At the r2SCAN level, Mg2Cd3S3Te2 [R3m] shows a volume of 28.2 Å3/atom.
At the HSE06 level, cubic Ca<sub>2</sub>Sc<sub>6</sub>O [No. 225] shows a volume of 25.0 Å3/atom.
At the PET-MAD-S 1.6 (machine-learned potential) level, orthorhombic ordered In<sub>0.5</sub>Ga<sub>0.5</sub>N [No. 26] shows a volume of 13.3 Å3/atom.
According to SCAN, cubic HfCo<sub>3</sub> [No. 221] has a volume of 12.7 Å3/atom.
According to PET-OMAD-S (machine-learned potential), rhombohedral In<sub>3</sub>Ga<sub>2</sub>B<sub>2</sub>N<sub>7</sub> [No. 160] has a volume of 11.5 Å3/atom.
At the PBEsol level, HgGa7 [Fm-3m] shows a volume of 18.5 Å3/atom.
At the PBEsol level, tetragonal KHI<sub>2</sub> [No. 140] shows a volume of 33.6 Å3/atom.
At the PBEsol level, TiNb2Al9 [Fmmm] shows a volume of 15.6 Å3/atom.
According to PBEsol, rhombohedral ordered Mg<sub>0.2</sub>Hg<sub>0.6</sub>Zn<sub>0.2</sub>Te [No. 160] (3 GPa) has a volume of 31.0 Å3/atom.
At the r2SCAN+rVV10 level, trigonal AgScMnCl<sub>6</sub> [No. 149] shows a volume of 23.1 Å3/atom.
According to PBEsol, orthorhombic Ta<sub>2</sub>Pd<sub>3</sub> [No. 69] has a volume of 15.6 Å3/atom.
According to PET-OMat-S (machine-learned potential), tetragonal Na<sub>2</sub>HgSe<sub>2</sub> [No. 139] (+1.6% biaxial strain parallel to (001)) has a volume of 31.5 Å3/atom.
Measurements on RuSn2 (I4/mcm) find a volume of 19.37 Å³/atom (diffraction). According to optB88-vdW, tetragonal RuSn<sub>2</sub> [No. 140] has a volume of 20.9 Å3/atom.
According to PBEsol, rhombohedral ordered Mg<sub>0.75</sub>Zn<sub>0.25</sub>O [No. 166] (uniaxial strain ε = -1.5% along [0001]) has a volume of 9.4 Å3/atom.
At the PET-MAD-S 1.6 (machine-learned potential) level, trigonal Mg<sub>3</sub>Hg<sub>2</sub>ZnS<sub>6</sub> [No. 156] shows a volume of 23.3 Å3/atom.
According to GFN1-xTB (tight binding), trigonal GeSi<sub>2</sub> [No. 164] (0.5 GPa) has a volume of 22.6 Å3/atom.
At the r2SCAN level, MgBi2O6 [P-31m] shows a volume of 12.9 Å3/atom.
According to PBEsol, hexagonal Rb<sub>2</sub>NaP [No. 194] (-1.5% biaxial strain parallel to (0001)) has a volume of 32.5 Å3/atom.
At the SevenNet-0 (machine-learned potential) level, orthorhombic Ba<sub>3</sub>Mg<sub>4</sub>O<sub>7</sub> [No. 71] shows a volume of 17.1 Å3/atom.
At the PBEsol level, monoclinic KAuI<sub>2</sub> [No. 12] shows a volume of 40.4 Å3/atom.
Experimentally, unstrained CdS (F-43m) has a volume of 24.81 Å³/atom (diffraction). At the PBEsol level, CdS [P42/mnm] (-1.2% uniaxial strain along [110]) shows a volume of 25.9 Å3/atom.
Measurements on La2O3 (Ia-3) find a volume of 18.62 Å³/atom (diffraction). At the SevenNet-0+D3(BJ) (machine-learned potential) level, La2O3 [Pnma] shows a volume of 15.5 Å3/atom.
At the r2SCAN level, Zr<sub>2</sub>InN MAX phase (-1.5% biaxial strain parallel to (0001)) shows a volume of 17.2 Å3/atom.
At the PBEsol+D3(BJ) level, trigonal RbZnInBr<sub>6</sub> [No. 149] shows a volume of 32.1 Å3/atom.